According to PBE0, Rb2LiFeO4 (Cmc21) has an energy of formation of -1.47 eV/atom.
According to HSE06 hybrid DFT, barite-type KClO4 has a calculated band gap of 8.15 eV. Measurements on KClO4 (Pnma) find a band gap of 6.0 eV (approximate value).
According to GGA-PBE, IrHoSi (Pnma, no. 62) has a volume of 17.9 Å³/atom. Measurements on it find a volume of 17.53 Å³/atom (diffraction).
According to r2SCAN meta-GGA, EuCa3N2I2 (Pm, no. 6) has a volume of 23.4 Å³/atom.
According to r2SCAN meta-GGA, MoBeO4 (P63mc, no. 186) has a calculated band gap of 4.41 eV.
At the r2SCAN meta-GGA level, CuCo11Fe4 (P-43m, no. 215) shows a volume of 11.2 Å³/atom.
At the r2SCAN meta-GGA level, LaTe2 (P4/nmm) shows a volume of 32.3 Å³/atom. Measurements on it find a volume of 31.74 Å³/atom (diffraction).
At the r2SCAN0 level, CsIO3 (R3m, no. 160) shows a calculated least direct gap of 5.45 eV, a density of 5.04 g/cm³ and an energy above competing phases of -84 meV/atom. In the lab, it shows a band gap of 4.2 eV (powder). In the lab, CsIO3 (monoclinic) shows a density of 4.85 g/cm³.
At the r2SCAN meta-GGA level, Ni2CoAlSe4 (P1) shows a density of 5.17 g/cm³, a cohesive energy of 3.94 eV/atom and a states at Fermi level of 0.196 per eV per atom.
At the r2SCAN+rVV10 level, YAsS (Pnma) shows an energy of formation of -1.84 eV/atom.
At the GGA-PBE level, AlCaBO4 (I-4, no. 82) shows a density of 2.82 g/cm³ and a cohesive energy of 6.29 eV/atom.
According to r2SCAN meta-GGA, Cr2F5 (P-1, no. 2) has a largest atomic moment of 2.81 μB, a magnetisation of 0.00 T and a lead of parallel spins over the best other order of -117 meV per magnetic atom. As measured, Cr2F5 (C2/c) has an ordered moment of 2.66 μB (for Cr, 2 K, neutron powder diffraction).
According to r2SCAN meta-GGA, Nb3SnS6 (P6322, no. 182) has a net moment of 0.00 μB/atom.
At the rev-vdW-DF2 level, Ba3PtI4 (P-3m1) shows an energy of formation of -1.47 eV/atom.
According to r2SCAN meta-GGA, Ca2SiB7 (Pnma) has a shear modulus of 100 GPa and a Young's modulus of 241 GPa.
At the r2SCANh level, ThLiNSe (R-3m, no. 166) shows a volume of 19.1 Å³/atom.
According to GGA-PBE, Nb7B4C4 (Immm, no. 71) has a bulk modulus of 282 GPa.
According to r2SCAN meta-GGA, CuTaS3 (Cm) (no spin) has a bulk modulus of 37 GPa.
According to r2SCAN meta-GGA, AlVHf (Cm, no. 8) has a states at Fermi level of 0.69 per eV per atom.
According to r2SCAN meta-GGA, ZrTiB4 (P6/mmm) has a density of 5.37 g/cm³, an energy above competing phases of 19 meV/atom, a cohesive energy of 6.93 eV/atom and a states at Fermi level of 0.11 per eV per atom.
At the r2SCAN meta-GGA level, TiO2 (Pmmn) shows an energy of formation of -3.26 eV/atom. In the lab, TiO2 (phase not stated) shows a formation enthalpy of -912 kJ/mol (298 K).
At the r2SCAN+D4 level, La2GeI2 (R-3m, no. 166) shows a net moment of 0.00 μB/atom.
At the r2SCAN+rVV10 level, NdLi7C2 (P4/mmm, no. 123) shows an energy of formation of -0.02 eV/atom.
According to r2SCAN meta-GGA, K4P2O7 (Amm2, no. 38) has a net moment of 0.00 μB/atom.
According to the learned potential PET-MAD, at its own relaxed structure and not DFT's, SrCO3 (Cc, no. 9) has a volume by a learned potential of 13.66 Å³ per atom, a formation energy by a learned potential of -2.504 eV per atom and an energy above rivals by a learned potential of 47 meV per atom. Measurements on SrCO3 (Pnma) find a volume of 12.84 Å³/atom (diffraction). Measurements on SrCO3 (strontianite, Pnma) find a formation enthalpy of -1218 kJ/mol, or -2.525 eV/atom (298 K).
At the r2SCAN meta-GGA level, Mn2BO6C (P1, no. 1) shows a calculated band gap of 0.50 eV.
According to HSE06 hybrid DFT, GaNaSi2N4 (Pc, no. 7) has a calculated band gap of 4.17 eV.
According to r2SCAN+U, CoF3 (C2/m, no. 12) has an energy of formation of -2.10 eV/atom. When CoF3 (R-3c) is measured, the formation enthalpy is -790 kJ/mol, or -2.05 eV/atom (298 K).
At the r2SCAN+rVV10 level, AuLiO2 (Immm, no. 71) shows a density of 7.88 g/cm³ and a cohesive energy of 3.63 eV/atom.
At the GGA-PBEsol level, CaLiC2N (P1, no. 1) shows a calculated band gap of 2.09 eV.
At the r2SCAN meta-GGA level, GaPtRh2 (I4/mcm, no. 140) shows a density of 13.74 g/cm³, an energy above competing phases of 24 meV/atom, a cohesive energy of 5.24 eV/atom and a states at Fermi level of 0.84 per eV per atom.
At the DD-r2SCANH with spin-orbit coupling level, AgO (P21/c) shows an excess of the least direct gap over the band gap by DD-r2SCANH of 0.25 eV.